Compound & Space group & System & Theory & Remark & Result & experiment \\
\hline
orthorhombic vanadium dioxide (VO$_2$) & No. 26 & (001)-plane biaxial strain: +1.5% & PBE & not the ground state & lattice constant a 3.031 Å; lattice constant b 4.629 Å; lattice constant c 9.474 Å; density 4.144 g/cm³; mean distance to the nearest neighbour 1.835 Å; shortest distance from V to its first shell of neighbours 1.789 Å & unstrained VO2 (P21/c): density = 4.65 g/cm³ \\
trigonal ordered Cd$_{0.5}$Hg$_{0.5}$Te & No. 156 & +1% axial strain in the [11-20] direction & PBE & - & energy relative to the unstrained cell 0.348 meV/atom; uniaxial stress, positive in tension 0.315 GPa & - \\
monoclinic iridium ditelluride (IrTe$_2$) & No. 12 & (001)-plane biaxial strain: +2% & PW91 & - & computed band gap 0.00 eV & unstrained IrTe2 (C2/m): band gap = 0 eV (a metal, no gap) \\
trigonal BaSr$_2$Zr$_3$O$_9$ & No. 164 & - & HSE06 & - & computed smallest direct gap 5.078 eV & - \\
hexagonal Co$_2$PI & No. 187 & under 15 GPa pressure & PBEsol & - & density of states within about 0.2 eV of the Fermi level 0.681 states/eV per atom; mean Fermi velocity 3.348 10⁵ m/s & - \\
orthorhombic HfNbTiN$_3$ & No. 44 & - & PBEsol & - & formation energy -1.72 eV/atom & - \\
Se & Pmma & +2.4% biaxial strain in the (100) plane, other dimensions held & LDA & doubtful & mean Fermi velocity 11.28 10⁵ m/s & - \\
tetragonal TiTaO$_4$ & No. 115 & under 4 GPa pressure & LAK & - & density of states within about 0.2 eV of the Fermi level 0.358 states/eV per atom; spin polarisation near the Fermi level 80.49 %; largest spin moment on one atom 0.811 μB & - \\
tetragonal Mn$_2$FeNi & No. 99 & +1.5% axial strain in the [100] direction & PBEsol & doubtful & magnetic moment 0.54 μB/atom & - \\
tetragonal MnCo & No. 123 & (110)-plane biaxial strain: -3% & PBE & - & magnetic moment 0.45 μB/atom & - \\
tetragonal MoNi & No. 123 & - & r2SCAN & without LO-TO splitting & highest zone-center phonon 244 cm-1 & - \\
monoclinic Sr$_4$RuIrO$_8$ & No. 12 & under biaxial strain of -3% in the (010) plane, other dimensions fixed & SevenNet-0 (machine-learned potential) & - & energy relative to the unstrained cell 25.31 meV/atom; mean in-plane stress, positive in tension -10.52 GPa & - \\
AlSb & F-43m & - & PBE & - & volume 30.1 Å³/atom & volume = 28.86 Å³/atom (diffraction) \\
monoclinic WMo$_3$S$_6$Se$_2$ & No. 6 & - & GFN1-xTB (tight binding) & doubtful: it relaxed to a cell whose proportions differ from the given one's by over 8% & hole mass (harmonic mean over directions) 0.970 m_e; shear modulus (Hill average) 27.56 GPa; Young's modulus (Hill average) 70.58 GPa; Poisson's ratio (Hill average) 0.281 & - \\
silicon (Si) & - & 2D sheet & PBE+D3(BJ) & without LO-TO splitting & highest zone-center phonon 591 cm-1 & - \\
hexagonal ordered Hf$_{0.375}$Zr$_{0.625}$N & No. 187 & +1.5% axial strain in the [0001] direction & r2SCAN & - & volume 12.0 Å³/atom & - \\
cubic LiMg$_2$Zn & No. 225 & - & PBE & - & density 2.763 g/cm³; mean distance to the nearest neighbour 2.868 Å; lattice constant a 6.624 Å; mean distance from the Zn site to its 8 nearest neighbours 2.868 Å & - \\
tetragonal KAgMnS$_2$ & No. 119 & - & PBEsol & not the ground state & formation energy -0.61 eV/atom & - \\
orthorhombic W$_2$MoS$_9$ & No. 65 & under 2 GPa pressure & r2SCAN & - & lattice constant a 8.986 Å; lattice constant b 15.55 Å; lattice constant c 4.624 Å; density 3.865 g/cm³; mean distance to the nearest neighbour 2.317 Å; shortest distance from Mo to its first shell of neighbours 2.312 Å & - \\
hexagonal gallium nitride (GaN) & No. 187 & - & vdW-DF-cx & doubtful: it includes the strain energy of another functional's geometry & formation energy 0.16 eV/atom & GaN (P63mc): formation enthalpy = -130 kJ/mol (a quantity whose measured values have been debated) \\
LiSbO2 & P3m1 & - & r²SCAN+rVV10 & doubtful: it relaxed to a cell whose proportions differ from the given one's by over 8% & electron effective mass 0.92 m_e & - \\
rhombohedral PtTe & No. 166 & - & PBEsol & - & lattice constant a 3.957 Å; lattice constant c 19.89 Å; density 11.92 g/cm³; mean distance to the nearest neighbour 2.596 Å; shortest distance from Pt to another atom 2.596 Å & a = 3.958, c = 19.819 Å (295 K, powder X-ray diffraction) \\
HfSTe & P3m1 & - & PBE & - & density of states within about 0.4 eV of the Fermi level 0.219 states/eV per atom & - \\
orthorhombic MoPbS$_4$ & No. 65 & - & SCAN & doubtful: it includes the strain energy of another functional's geometry & formation energy -0.21 eV/atom & - \\